Q: What does PW91 give for NiRuCu2 (I4/mmm) (on the lattice of NiAgCu2)?
A: The density of states N(E) averaged over approximately EF ± 0.2 eV is 1.112 states/eV per atom, the average band velocity magnitude at EF is 1.971 10⁵ m/s, the degree of spin polarisation around EF is -45.73 % and the largest atomic spin magnetic moment is 1.044 Bohr magnetons.

Task: estimate the GGA-PBEsol result for HfC (Fm-3m) (on the lattice of TaC).
Answer: density of states N(E) averaged over approximately EF ± 0.2 eV 0.137 states/eV per atom

Task: estimate the r²SCAN result for CsCl-type RhIn (Pm-3m).
Answer: density of states N(E) averaged over approximately EF ± 0.2 eV 0.509 states/eV per atom, average band velocity magnitude at EF 4.064 10⁵ m/s, free-carrier plasma energy averaged over all directions 5.122 eV and ρ0λ averaged over transport directions 13.12 10⁻¹⁶ Ω m²

Q: What does r²SCAN give for RuO2 (P4_2/mnm) (+1% uniaxial strain along [001])?
A: The density of states N(E) averaged over approximately EF ± 0.2 eV is 0.473 states/eV per atom, the free-carrier plasma energy averaged over all directions is 3.355 eV, the in-plane Drude plasma frequency is 3.427 eV, the bare c-axis plasma frequency ωp,c is 3.205 eV, the ρ0λ averaged over transport directions is 14.95 10⁻¹⁶ Ω m² and the basal-plane ρλ is 14.32 10⁻¹⁶ Ω m².
Measurements on unstrained RuO2 (P42/mnm) find a plasma energy of 5.22 eV (Drude term of Drude-Lorentz fit, bulk) and a plasma energy of 3.16 eV (in the basal plane, reflectivity).

Task: estimate the LAK result for O3-NaTiO2 (R-3m).
Answer: density of states N(E) averaged over approximately EF ± 0.2 eV 0.506 states/eV per atom and average band velocity magnitude at EF 3.070 10⁵ m/s

Q: What does PW91 give for shandite-type Ni3Sn2S2?
A: The density of states N(E) averaged over approximately EF ± 0.2 eV is 0.555 states/eV per atom.

Task: estimate the GGA-PBEsol result for SrRh2P2 (I4/mmm).
Answer: density of states N(E) averaged over approximately EF ± 0.2 eV 0.555 states/eV per atom, free-carrier plasma energy averaged over all directions 4.356 eV, in-plane Drude plasma frequency 4.333 eV, bare c-axis plasma frequency ωp,c 4.401 eV, ρ0λ averaged over transport directions 13.92 10⁻¹⁶ Ω m² and basal-plane ρλ 13.43 10⁻¹⁶ Ω m²

Q: What does GGA-PBEsol give for WNb3 (P4/mmm)?
A: The density of states N(E) averaged over approximately EF ± 0.2 eV is 1.015 states/eV per atom, the average band velocity magnitude at EF is 5.703 10⁵ m/s, the GH is 44.64 GPa, the Hill-averaged Young's modulus is 125.1 GPa, the elastic constant C11 is 311.1 GPa and the elastic constant C12 is 167.5 GPa.

Task: estimate the PBE+SOC result for Ti2RuAl (P4/mmm).
Answer: density of states N(E) averaged over approximately EF ± 0.2 eV 0.964 states/eV per atom and average band velocity magnitude at EF 2.228 10⁵ m/s

Task: estimate the GGA-PBE result for alpha-Sn (Fd-3m) (at 6 GPa).
Answer: density of states N(E) averaged over approximately EF ± 0.2 eV 0.032 states/eV per atom

Task: estimate the GGA-PBE result for SrMgSi (P-6m2).
Answer: density of states N(E) averaged over approximately EF ± 0.2 eV 0.510 states/eV per atom and average band velocity magnitude at EF 2.779 10⁵ m/s

Q: What does GGA-PBEsol give for B2 TaMo?
A: The density of states N(E) averaged over approximately EF ± 0.2 eV is 0.583 states/eV per atom, the GH is 90.65 GPa, the Hill-averaged Young's modulus is 242.5 GPa, the elastic constant C11 is 414.2 GPa, the elastic constant C12 is 166.0 GPa and the elastic constant C44 is 73.32 GPa.

Q: What does GGA-PBE give for LuAl2 (Fd-3m) (on the lattice of YAl2)?
A: The density of states N(E) averaged over approximately EF ± 0.2 eV is 0.588 states/eV per atom.

Q: What does LDA give for C15 TaV2 (Fd-3m) (+3% biaxial strain in the (001) plane)?
A: The density of states N(E) averaged over approximately EF ± 0.2 eV is 1.145 states/eV per atom, the E_strained − E_unstrained is 16.64 meV/atom and the average in-plane stress (σxx + σyy)/2 (tensile > 0) is 6.747 GPa.

Q: What does GGA-PBEsol give for L12 Pt3Sn (Pm-3m)?
A: The density of states N(E) averaged over approximately EF ± 0.2 eV is 0.295 states/eV per atom, the average band velocity magnitude at EF is 3.117 10⁵ m/s, the GH is 69.27 GPa, the Hill-averaged Young's modulus is 188.9 GPa, the elastic constant C11 is 306.9 GPa and the elastic constant C12 is 193.3 GPa.

Q: What does GGA-PBEsol give for ZrTe (P-6m2) (+1.2% uniaxial strain along [0001]) (remark: doubtful)?
A: The density of states N(E) averaged over approximately EF ± 0.2 eV is 0.136 states/eV per atom.

Q: What does GGA-PBEsol give for LaTe (P6_3/mmc) (remark: doubtful)?
A: The density of states N(E) averaged over approximately EF ± 0.2 eV is 0.751 states/eV per atom.

Task: estimate the optB86b-vdW result for Ag3Sn (P-3m1).
Answer: density of states N(E) averaged over approximately EF ± 0.2 eV 0.299 states/eV per atom and average band velocity magnitude at EF 11.18 10⁵ m/s

Q: What does GGA-PBE give for VTaC2 (P-6m2)?
A: The density of states N(E) averaged over approximately EF ± 0.2 eV is 0.584 states/eV per atom and the average band velocity magnitude at EF is 4.341 10⁵ m/s.

Task: estimate the LDA result for MoW2 (I4/mmm) (on the lattice of NbW2).
Answer: density of states N(E) averaged over approximately EF ± 0.2 eV 0.523 states/eV per atom, average band velocity magnitude at EF 7.150 10⁵ m/s, GH 131.2 GPa, Hill-averaged Young's modulus 339.1 GPa, elastic constant C11 479.4 GPa and elastic constant C12 171.0 GPa

Task: estimate the GGA-PBEsol result for AuPd2CuSn2 (P-3m1).
Answer: density of states N(E) averaged over approximately EF ± 0.2 eV 0.267 states/eV per atom, free-carrier plasma energy averaged over all directions 6.322 eV, in-plane Drude plasma frequency 6.845 eV, bare c-axis plasma frequency ωp,c 5.120 eV, ρ0λ averaged over transport directions 12.51 10⁻¹⁶ Ω m² and basal-plane ρλ 10.98 10⁻¹⁶ Ω m²

Q: What does LDA give for Ta2ZrC3 (I4/mmm)?
A: The density of states N(E) averaged over approximately EF ± 0.2 eV is 0.295 states/eV per atom.

Q: What does r²SCAN give for AlB2-type TaB2?
A: The density of states N(E) averaged over approximately EF ± 0.2 eV is 0.322 states/eV per atom and the average band velocity magnitude at EF is 8.976 10⁵ m/s.

Q: What does GGA-PBE give for TaC (P-62m)?
A: The density of states N(E) averaged over approximately EF ± 0.2 eV is 0.643 states/eV per atom.